{"compound": "β-plumbous oxide", "system": "under uniaxial strain of +1.6% in the [001] direction, other dimensions fixed", "method": "HSE06+D3", "theoretical direct band gap [eV]": 3.476, "strain energy [meV/atom]": 1.122, "axial stress under uniaxial loading (tensile positive) [GPa]": 1.460, "expt.": "unstrained PbO (P4/nmm): smallest direct gap 2.84 eV (300 K, optical absorption)"}
{"compound": "Yb4Bi2O", "space_group": "I4/mmm", "method": "PBEsol", "isotropic aggregate V_S [km s⁻¹]": 1.830, "elastic Debye temperature θ_D [K]": 208.7}
{"compound": "SrCu2GeS4", "space_group": "P3_221", "method": "HSE06", "theoretical direct band gap [eV]": 2.497, "median energy of optical excitations [eV]": 6.606}
{"compound": "LiBa2CuO4", "space_group": "P4/mmm", "method": "MACE-MPA-0 (machine-learned potential)", "ΔH_f [eV per atom]": -1.93}
{"compound": "Zr4GaCdC2", "space_group": "P-6m2", "method": "SevenNet-l3i5 (machine-learned potential)", "lowest optical-branch frequency at the BZ center (negative for an imaginary mode) [cm⁻¹]": 54.04}
{"compound": "Sc3Pt2Ga", "space_group": "Immm", "method": "r²SCAN", "cell length a [Å]": 3.554, "unit-cell parameter b [Å]": 4.323, "c [Å]": 14.68, "theoretical density [g/cm3]": 8.759, "average nearest-neighbor distance [Å]": 2.721, "smallest first-neighbour distance of gallium [Å]": 2.798}
{"compound": "Hg5ZnS4Te2", "space_group": "P3m1", "method": "PBEsol", "lowest optical-branch frequency at the BZ center (negative for an imaginary mode) [cm⁻¹]": 11.90}
{"compound": "LiF2H", "space_group": "R-3m", "system": "+1.5% biaxial strain in the (11-20) plane", "method": "GW (G0W0 from PBEsol)", "theoretical direct band gap [eV]": 12.65}
{"compound": "CsBe4As3", "space_group": "P4/mmm", "system": "+1.5% uniaxial strain along [001]", "method": "PBEsol+D3", "atomic volume [Å³/atom]": 18.1}
{"compound": "InSiTe3", "system": "nanosheet, -3% in-plane biaxial strain", "method": "HSE06", "remark": "doubtful", "hole effective mass (harmonic mean over directions) [m_0]": 0.275}
{"compound": "Fr2NiH4", "space_group": "I4/mmm", "system": "at a pressure of 4.5 GPa", "method": "HSE06", "atomic volume [Å³/atom]": 19.5}
{"compound": "TiTa2Mo4", "space_group": "C2/m", "method": "vdW-DF2", "remark": "doubtful: it includes the strain energy of another functional's geometry", "ΔH_f [eV per atom]": -0.05}